First-principles data

When In₆NSb₅ (Pm) is calculated with PBEsol, the V/N is 31 Å³ per atom. When PdPtSi (P-62m) (on the lattice of PdNiSi) is calculated with vdW-DF, the DOS near EF (about ±0.2 eV) is 0.147 states/eV per atom. We ran PW91 on O₈TiV₃ (Immm) and found that its DOS near EF (about ±0.4 eV) is 0.514 states/eV per atom, its spin polarization near the Fermi level is 80.83 % and its maximum site-projected spin moment is 0.987 μ_B. We ran PBEsol on dyscrasite (Ag₃Sb) (Pmm2) (ε_[100] = +0.8%, uniaxial) and found that its V/N is 19 Å³ per atom. In the lab, unstrained Ag3Sb (Pmm2) shows a volume of 18.69 Å³/atom (diffraction).